Computed values

According to r2SCAN meta-GGA, AlCr2V3 (P4/mmm, tetragonal) has a volume of 12.9 Å³ per atom.
At the HSE06 hybrid DFT level, SnPb4Te5 (I4/mmm, tetragonal) shows a volume of 34.1 Å³ per atom.
At the HISS level, Y6Ag4AlGa (C2/m) shows a volume of 24.1 Å³ per atom.
At the DFT (PBEsol) level, TiVLiSe4 (Cm, monoclinic) shows a volume of 19.2 Å³ per atom.
When AuSr2N (Cmcm) is measured, the volume is 23.61 Å³/atom (diffraction). According to HSE06 hybrid DFT, AuSr2N (R3m, rhombohedral) has a volume of 24.5 Å³ per atom.
According to MACE-MPA-0 (machine-learned potential), Sc2NO (C2/c, monoclinic) has a volume of 11.2 Å³ per atom.
At the r2SCAN meta-GGA level, Cs4Te5Se (Cm, monoclinic) shows a volume of 46.5 Å³ per atom.
At the PET-OMat-S (machine-learned potential) level, Fe2EuSi2 (I4/mmm, tetragonal) shows a volume of 15.8 Å³ per atom.
When LaTaO4 (Cmc21) is measured, the volume is 13.72 Å³/atom (diffraction). At the DFT (PBEsol) level, LaTaO4 (lanthanum tantalate) (I41/a, tetragonal) shows a volume of 13.8 Å³ per atom.
According to MACE-MPA-0 (machine-learned potential), LaBa8 (I4/mmm, tetragonal) has a volume of 58.6 Å³ per atom.
At the PET-OMat-S (machine-learned potential) level, Ga5AlCu4Sc2 (Cmmm, orthorhombic) shows a volume of 15.8 Å³ per atom.
At the MACE-MPA-0 (machine-learned potential) level, Hf5ZrZn2O2 (Amm2) shows a volume of 16.4 Å³ per atom.
At the PET-MAD-S 1.6 (machine-learned potential) level, Sn2Ge2SeTe3 (Cm, monoclinic) shows a volume of 29.5 Å³ per atom.
At the SevenNet-0 (machine-learned potential) level, BaInP (Pnma) shows a volume of 31.6 Å³ per atom.
At the PET-MAD-S 1.6 (machine-learned potential) level, CuSc5Se8 (F-43m, cubic) shows a volume of 24.4 Å³ per atom.
According to r2SCAN meta-GGA, AgGeSiP3 (P1) has a volume of 20.1 Å³ per atom.
According to PET-OMat-S (machine-learned potential), BaSrPdAl (R3m) has a volume of 37.2 Å³ per atom.
According to r2SCAN meta-GGA, BiSnRb (Cmc21, orthorhombic) has a volume of 41.2 Å³ per atom.
At the SevenNet-l3i5+D3(BJ) (machine-learned potential) level, Ba2SeTe (Pmmn, orthorhombic) shows a volume of 39.0 Å³ per atom.
At the PET-OMat-S (machine-learned potential) level, NiBaSi2 (P21/m, monoclinic) (remark: doubtful: this method may have relaxed the cell to another structure than the given one) shows a volume of 20.5 Å³ per atom.
According to PET-OMat-S (machine-learned potential), Al3Ga2P2Sb3 (Cm, monoclinic) has a volume of 26.1 Å³ per atom.
At the r2SCAN meta-GGA level, AlReMn (I4mm, tetragonal) shows a volume of 12.8 Å³ per atom.
According to DFT (PBEsol), Ga2Ti6O (Fm-3m, cubic) has a volume of 14.4 Å³ per atom.
According to r2SCAN meta-GGA, Mg4Te3S (Amm2, orthorhombic) has a volume of 31.8 Å³ per atom.
According to Stillinger-Weber (force field), Cd4S2TeSe (I-4, tetragonal) has a volume of 27.6 Å³ per atom.
At the r2SCAN meta-GGA level, HfY4N5 (I4/m, tetragonal) shows a volume of 13.9 Å³ per atom.
At the DFT (PBEsol) level, Rh3Ru3Ta2 (Pm, monoclinic) shows a volume of 14.3 Å³ per atom.
According to DFT (PBEsol), RhMn4Ta5 (P4/mmm, tetragonal) has a volume of 14.2 Å³ per atom.
According to r2SCAN meta-GGA, GeSb3 (R-3m, rhombohedral) has a volume of 28.9 Å³ per atom.
At the DFT (PBEsol) level, Sc6SeS5 (C2/m) shows a volume of 17.5 Å³ per atom.
At the DFT (PBEsol) level, TeSe3O8 (C2) shows a volume of 14.0 Å³ per atom.
According to DFT (PBEsol), Na5InO4 (Pmmn) has a volume of 15.3 Å³ per atom.